DFT results

SnPbSSe in R3m, neutral vacancy on the tin sublattice, 28-atom simulation cell, with respect to the elemental phases by optB88-vdW (remark: doubtful: it includes the strain energy of another functional's geometry) -> formation energy 1.36 eV
spinel CdCr2Se4 in Fd-3m, neutral cadmium antisite on the chromium site, simulation box of 28 atoms by PBEsol -> net spin moment of the cell 20 μB, largest spin moment on one atom 2.937 μB
half-Heusler NiMnSb in F-43m, (110) surface, 6.3 Å film by PBE -> work function 4.45 eV
vacancy-ordered double perovskite Cs2PtI6, substitutional aluminum impurity at the platinum site, substituted fraction x = 1/4 by HSE06 (remark: doubtful: the k-mesh, or the interpolation on it, may be too coarse) -> calculated widest gap near the Fermi level 0.834 eV, net spin moment of the cell 1 μB, largest spin moment on one atom 0.069 μB [lab value: undoped Cs2PtI6 (Fm-3m): band gap 1.3 eV (powder, experimental gap)]
Ta3CN2 in Amm2, (010) surface, 13.5 Å film by PBEsol -> surface energy 3.80 J/m²
zinc-blende InP in F-43m, Sn substituting for In, 1 in 16 by PBEsol+D3(BJ) (remark: doubtful: it includes the strain energy of another functional's geometry) -> substitution energy 1.10 eV
monoclinic InSe in C2/m, sheet, 1 layer by PET-OMat-S+D3(BJ) (machine-learned potential) -> cleavage energy 0.44 J/m²
YGaO3 in R-3c by BLYP -> formation energy -2.80 eV per atom
Mg3Zn2O5 in I4/mmm, (110) surface, 8.5 Å film by PBEsol -> electron affinity 2.95 eV
quartz (SiO2) in P3221, (0001) face, 10.9 Å thick film by PBEsol -> mean distance to the nearest neighbour 1.597 Å, distance between the film's outermost nuclei 9.989 Å, shortest distance between two atoms 1.519 Å
MgAg6Zn in P4/mmm, neutral zinc antisite on the magnesium site, simulation box of 32 atoms by PBEsol -> density of states within about 0.4 eV of the Fermi level 0.285 states/eV per atom
CuAu-type CuInS2, substitutional nickel impurity at the copper site, substituted fraction x = 1/8 by PBEsol -> substitution energy 0.59 eV
In4AlP3Sb2 in R3m, (11-20) face, 8.6 Å thick film by PBEsol -> surface energy 0.54 J/m²
fcc Pd by PBE -> density of states within about 0.2 eV of the Fermi level 2.238 states/eV per atom, mean Fermi velocity 2.803 10⁵ m/s
hafnon (HfSiO4) by PBEsol (remark: doubtful: it includes the strain energy of another functional's geometry) -> formation energy -3.21 eV per atom [lab value: formation enthalpy -2050.6 kJ/mol (hafnon (zircon structure), 298 K, drop solution calorimetry)]
beta-LiAg in Pm-3m, (110) face, 8.9 Å thick film by PBEsol (remark: doubtful: it includes the strain energy of another functional's geometry) -> surface energy 0.74 J/m²
GeSiO4 in Cc, (010) surface, 4.4 Å film by HSE06@PBE -> ionization potential 9.74 eV
Ni6Al5In4 in R3 by LDA -> density of states within about 0.4 eV of the Fermi level 0.316 states/eV per atom
W2GeSi3 in Amm2 by PBE -> volume 14.1 Å³ per atom
Ac in Fm-3m by r²SCAN+D3(BJ)-ATM -> volume 43.1 Å³ per atom
Pd2Si in P-62m by revPBE -> density of states within about 0.4 eV of the Fermi level 0.206 states/eV per atom
Ga3AlO6 in R3, neutral vacancy on the gallium sublattice (site 1 of 3), 40-atom simulation cell, with respect to the elemental phases by PBE -> formation energy 8.45 eV
K4ZnAs2 in R-3m, neutral As-on-Zn antisite, 28-atom cell by HSE06@PBE -> calculated gap between filled and empty levels 0.958 eV, net spin moment of the cell 1 μB, largest spin moment on one atom 0.132 μB
LuOF in R-3m, (0001) face, 12.4 Å thick film by PBEsol+D3(BJ) -> surface energy 1.58 J/m²
NiSi in Pmmn, neutral Ni vacancy, 32-atom cell, Si-rich by r2SCAN -> formation energy 1.01 eV
ZrNiSi2 in Pmn21 by PBEsol -> volume 14.0 Å³ per atom
MoPAs in Cm, neutral molybdenum self-interstitial, simulation box of 36 atoms by r2SCAN -> density of states within about 0.4 eV of the Fermi level 0.347 states/eV per atom
Cu3BrI2 in Imm2 by HSE06 -> calculated band gap 2.41 eV
RuIr2 in P-3m1, (0001) face, 13.4 Å thick film by PBEsol -> work function 5.41 eV
Sc2AlN3 in P-3m1, neutral vacancy on the scandium sublattice (site 1 of 3), 48-atom simulation cell, with respect to the elemental phases by r2SCAN (remark: doubtful: it includes the strain energy of another functional's geometry) -> formation energy 9.92 eV
GeSnO4 in Cmmm, (010) face, 13.1 Å thick film by PBE+D3(BJ) -> electron affinity 6.40 eV
Sn2S2SeTe in P3m1, biaxially strained by +1% in the ordered crystal's own (0001) plane by PBE+D3(BJ) -> lattice constant a 3.837 Å, lattice constant c 11.94 Å